Calculated properties

GGA-PBEsol predicts that ordered Ag2Te0.5S2.5 (I4/m, no. 87) (at 5 GPa) has a density of states N(E) averaged over approximately EF ± 0.2 eV of 0.442 states/eV per atom.

rev-vdW-DF2 gives MnN2Se2 (P-3m1, no. 164) a density of states N(E) averaged over approximately EF ± 0.2 eV of 0.259 states/eV per atom, a spin polarization near the Fermi level of -48.93 % and a largest atomic spin magnetic moment of 2.720 μB.

HSE predicts that ScPt2Ga (Cmcm, no. 63) has a density of states N(E) averaged over approximately EF ± 0.2 eV of 0.330 states/eV per atom.

r²SCAN gives half-Heusler NiMnSb (under biaxial strain of +2.25% in the (001) plane, other dimensions fixed) a density of states N(E) averaged over approximately EF ± 0.2 eV of 0.295 states/eV per atom, a ⟨vF⟩ of 7.635 10⁵ m/s, a spin polarization near the Fermi level of 54.08 % and a largest atomic spin magnetic moment of 3.960 μB. When unstrained NiMnSb (F-43m) is measured, the ordered moment is 3.85 μB (for Mn, XMCD sum rules).

HSE gives Ru7Al3 (C2/m, no. 12) a density of states N(E) averaged over approximately EF ± 0.2 eV of 0.347 states/eV per atom.

vdW-DF2 gives Y3Ni4Zn2 (C2/m) a density of states N(E) averaged over approximately EF ± 0.2 eV of 0.566 states/eV per atom.

WC gives Y3CoZn2 (P4/mmm, no. 123) (at 3 GPa) (remark: doubtful: the average over energy may be far from the value at the Fermi level itself, and can even change the other way) a density of states N(E) averaged over approximately EF ± 0.2 eV of 0.765 states/eV per atom.

HSE predicts that BSe (P63/mmc) has a density of states N(E) averaged over approximately EF ± 0.2 eV of 0.156 states/eV per atom and a ⟨vF⟩ of 12.77 10⁵ m/s.

r2SCAN+D3(BJ) gives In2Sb2S3Te3 (P2/m, no. 10) (+2.4% shear, axes [100] and [010]) a density of states N(E) averaged over approximately EF ± 0.2 eV of 0.217 states/eV per atom, a strain energy Es of 1.382 meV atom⁻¹ and a shear stress τ of 0.672 GPa.

SCAN gives Mg3VIr4 (R-3m, no. 166) a density of states N(E) averaged over approximately EF ± 0.2 eV of 0.409 states/eV per atom.

r²SCAN predicts that TiNbN2 (P4/mmm) (-0.8% biaxial strain in the (001) plane) has a density of states N(E) averaged over approximately EF ± 0.2 eV of 0.456 states/eV per atom, a ⟨vF⟩ of 7.947 10⁵ m/s and an avg. in-plane stress (+ = tension) of -5.633 GPa.

DFT-LDA gives NiAs-type NbS (+3% [1-100] uniaxial strain) a density of states N(E) averaged over approximately EF ± 0.2 eV of 0.669 states/eV per atom and a ⟨vF⟩ of 5.140 10⁵ m/s.

HSE gives RuNiCoGa (F-43m, no. 216) a density of states N(E) averaged over approximately EF ± 0.2 eV of 0.517 states/eV per atom, a spin polarization near the Fermi level of -64.19 % and a largest atomic spin magnetic moment of 1.892 μB.

OFR2 gives Zr2CoNiSi2 (C2/m, no. 12) (+1.5% [100] uniaxial strain) a density of states N(E) averaged over approximately EF ± 0.2 eV of 0.609 states/eV per atom.

r2SCAN+SOC gives Pt7Al (Fm-3m) (at 2 GPa) (remark: doubtful) a density of states N(E) averaged over approximately EF ± 0.2 eV of 0.933 states/eV per atom.

GGA-PBEsol gives SnGePb6 (Pmm2) (at 0.5 GPa) a density of states N(E) averaged over approximately EF ± 0.2 eV of 0.267 states/eV per atom.